First-principles data

According to LDA, Y$_2$CoSn$_8$ (P4/mmm, no. 123) (remark: doubtful: it includes the strain energy of another functional's geometry) has a heat of formation of -0.3 eV atom⁻¹.
At the PBE level, tetragonal platinous sulfide (+1.5% (001) biaxial strain) shows a lowest ω$_{opt}$(Γ) (< 0 if imaginary) of 103.2 1/cm.
According to PET-MAD-S 1.6 (machine-learned potential), AlTaO$_4$ (aluminum orthotantalate) (C2/m, no. 12) (uniaxial strain ∥ [010]: +4.5%, transverse dimensions constant) has an E$_{strained}$ − E$_{unstrained}$ of 24.37 meV atom⁻¹ and a uniaxial stress (tension positive) of 14.09 GPa.
According to PBEsol, SnGe$_5$Si$_{10}$ (P1, no. 1) (uniaxial strain ∥ [010]: -3.6%, transverse dimensions constant) (remark: doubtful) has an E$_{strained}$ − E$_{unstrained}$ of 15.02 meV atom⁻¹.
According to PBEsol, PtAgCuIn (Pmmm, no. 47) has a DOS within ~0.2 eV of E$_F$ of 0.378 states/eV per atom and a ⟨v$_F$⟩ of 7.802 10⁵ m/s.
At the PET-OMAD-S+D3(BJ) (machine-learned potential) level, Mg$_2$Cd$_3$SeTe$_4$ (R3m, no. 160) (remark: without LO-TO splitting) shows a highest phonon wavenumber at q = 0 (without LO–TO splitting) of 307 1/cm.
At the PBE level, Pt$_3$NiGe$_2$Si$_2$ (Pm, no. 6) (+2.4% (001) biaxial strain) shows a cell volume per atom of 16 A^3/atom.
At the r²SCAN level, D022 NbPd$_3$ (I4/mmm, no. 139) (+2.4% (100) biaxial strain, out-of-plane dimension fixed) shows an average nearest-neighbor distance ⟨d$_{NN}$⟩ of 2.795 Å, a distance from palladium to the closest atom in its first coordination shell of 2.795 Å and a longest Pd bond length in the first coordination shell of 2.874 Å.
At the r2SCAN+rVV10 level, AlB$_2$N$_3$ (C2/m, no. 12) shows a conduction-band effective mass of 0.47 m_0.
At the r²SCAN level, a two-dimensional (2D) nanosheet of InSe (indium(II) selenide) shows an E$_{vac}$ − E$_{VBM}$ of 6.2 eV.
At the mBJ level, Mg$_2$ScGa$_3$O$_8$ (R$\bar{3}$m, no. 166) shows a calculated smallest direct gap of 5.466 eV.
At the CHGNet 0.3.0 (machine-learned potential) level, ScAl$_3$C$_3$ (P6$_3$/mmc, no. 194) (uniaxial strain ∥ [0001]: +1%, transverse dimensions constant) shows an E$_{strained}$ − E$_{unstrained}$ of 0.691 meV atom⁻¹ and a uniaxial stress (tension positive) of 2.121 GPa.
According to PBE, LiMoP$_2$O$_8$ (P2$_1$/c, no. 14) (uniaxial strain ∥ [100]: -1.5%) (remark: doubtful: the gap is so narrow that the bands may be inverted) has a reciprocal of the direction-averaged inverse hole effective mass of 2.494 m_0.
According to rev-vdW-DF2, SnGeSeTe (Pmn21) (+3% biaxial strain in the (010) plane) has a longest Sn bond length in the first coordination shell of 2.865 Å and a strain perpendicular to the (010) plane of -1.450 %.
According to PBE+D3(BJ), Mo$_4$SSe$_7$ (P3m1, no. 156) has a lattice parameter a of 3.261 Å, a lattice constant c of 25.29 Å, a theoretical density of 6.906 g/cm^3, an average nearest-neighbor distance ⟨d$_{NN}$⟩ of 2.507 Å, a distance from molybdenum to the closest atom in its first coordination shell of 2.416 Å and a longest Mo bond length in the first coordination shell of 2.533 Å.
At the MACE-MPA-0 (machine-learned potential) level, GeZnO$_2$ (P3m1, no. 156) shows a cell volume per atom of 15 A^3/atom.
At the PBEsol level, Ta$_2$MoCo$_9$ (R3m, no. 160) (-0.8% (0001) biaxial strain) shows a DOS within ~0.4 eV of E$_F$ of 0.968 states/eV per atom, an E$_{strained}$ − E$_{unstrained}$ of 2.770 meV atom⁻¹ and an avg. in-plane stress (+ = tension) of -4.819 GPa.
At the PBEsol level, ScBi2FeO6 (R3) (+2.25% shear strain between [11-20] and [0001]) (remark: not the ground state) shows an average nearest-neighbor distance ⟨d$_{NN}$⟩ of 2.051 Å, a distance from bismuth to the closest atom in its first coordination shell of 2.266 Å and a longest Bi bond length in the first coordination shell of 2.524 Å.
According to PBEsol, As$_2$O$_3$ (arsenious oxide) (Pccn, no. 56) has a calculated bandgap energy of 2.9 eV. Experimentally, As2O3 (monoclinic, P21/c) has a band gap of 4.0 eV.
According to PBEsol, 14H-SiC (P3m1) (at 7.5 GPa) has a volume change of -3.123 %.
At the PBE level, Ga$_2$PSb (P3m1, no. 156) (+1% (0001) biaxial strain) shows a lattice parameter a of 4.173 Å, a lattice constant c of 6.812 Å, a theoretical density of 4.723 g/cm^3, an average nearest-neighbor distance ⟨d$_{NN}$⟩ of 2.480 Å, a distance from phosphorus to the closest atom in its first coordination shell of 2.397 Å and a longest P bond length in the first coordination shell of 2.510 Å.
According to PBEsol+D3(BJ), w-boron nitride (uniaxial strain ∥ [0001]: -3%) has a cell volume per atom of 6 A^3/atom. Measurements on unstrained BN (F-43m) find a volume of 5.91 Å³/atom (diffraction).
According to PET-OMat-S (machine-learned potential), 3R-copper indium oxide (-0.5% (10$\bar{1}$0) biaxial strain) has a cell volume per atom of 14 A^3/atom. As measured, unstrained CuInO2 (R-3m) has a volume of 13.60 Å³/atom (diffraction).
At the r²SCAN level, kesterite-type copper zinc silicon selenide shows a heat of formation of -0.5 eV atom⁻¹.